At the DFT-HSE06 level, cubic Nb3Au (Pm-3n, cubic) ((111) plane strained biaxially by +3%) shows a volume of 18 Å³ per atom. As measured, unstrained Nb3Au (Pm-3n) has a volume of 17.66 Å³/atom (diffraction). According to DFT-PBEsol, tetragonal RbLiZnO2 (I-4m2, tetragonal) has a volume of 14 Å³ per atom. At the DFT (LDA) level, cubic Ca6InGaO2 (Fm-3m, cubic) shows a volume of 21 Å³ per atom. At the DFT-PBEsol level, Al5P4As (Imm2) shows a volume of 21 Å³ per atom.